Simulation summary

| Compound | Symmetry | System | Method | Remark | Result | observed |
|---|---|---|---|---|---|---|
| BCSi2Ti6 | C2/m, monoclinic | +1% biaxial strain in the (001) plane | r²SCAN | - | longest distance from Si to its first shell of neighbours 3.340 Å; strain normal to the (001) plane -0.556 % | - |
| ClO3RbRe | P21/m, monoclinic | - | revTPSS | - | density of states within about 0.4 eV of the Fermi level 0.253 states/eV per atom; spin polarisation near the Fermi level -22.03 %; largest spin moment on one atom 0.364 μB | - |
| PbSe3Sn3Te | Amm2, orthorhombic | - | MS-PBEl | - | calculated band gap 0.00 eV | - |
| CdCl2-type CoCl2 | R-3m | - | rev-vdW-DF2 | - | volume 19.9 Å³/atom | volume = 21.09 Å³/atom (diffraction) |
| C2H6N10S2 | P-1, triclinic | at 4.5 GPa | r2SCAN+D3(BJ)-ATM | - | volume 9.1 Å³/atom | - |
| DyFe3B2 | P6/mmm | - | r²SCAN | doubtful | formation energy -0.20 eV/atom | - |
| Ge4SSe2Te | P2/m, monoclinic | at 6 GPa | DFT-LDA | - | volume 20.1 Å³/atom | - |
| IrSbTe | Pmn21, orthorhombic | - | OFR2 | - | reflectance at 589 nm 49.43 %; refractive index at 589 nm 5.007; extinction coefficient at 589 nm 1.877; refractive index at 193 nm 1.493; extinction coefficient at 193 nm 2.400 | - |
| diiron silicide | P-3m1, trigonal | +1% biaxial strain in the (0001) plane | DFT-LDA | - | volume 10.2 Å³/atom | - |
| HfZr2S5Te | P1 | +2% biaxial strain in the (001) plane, other dimensions held | rev-vdW-DF2 | doubtful | mean electron effective mass 0.68 m_e | - |
| WTiSi2C4 | P3m1 | P3m1 order with 10% unlike pairs | rSCAN | - | density of states within about 0.4 eV of the Fermi level 0.284 states/eV per atom | - |
| Ag2Cl6Sn | R-3, rhombohedral | - | r2SCAN+D3(BJ) | - | density 4.208 g/cm³; mean distance to the nearest neighbour 2.497 Å; lattice constant a 6.644 Å; lattice constant c 16.94 Å; mean distance from the Sn site to its 6 nearest neighbours 2.456 Å | - |
| AgSr5 | P4/mmm, tetragonal | -2% biaxial strain in the (100) plane | DFT-LDA | - | volume 38.2 Å³/atom | - |
| Cl6Li2Te | P-31m, trigonal | +4.5% uniaxial strain along [1-100] | SevenNet-l3i5+D3(BJ) (machine-learned potential) | - | energy relative to the unstrained cell 5.314 meV/atom; uniaxial stress, positive in tension 1.552 GPa | - |
| TlBiCl6 | R-3m | - | WC | - | calculated smallest direct gap 0.823 eV | - |
| Ru3AlCo3 | R3m | -2.4% uniaxial strain along [0001] | r²SCAN | not the ground state | density of states within about 0.2 eV of the Fermi level 0.825 states/eV per atom; spin polarisation near the Fermi level -25.26 %; largest spin moment on one atom 2.082 μB | - |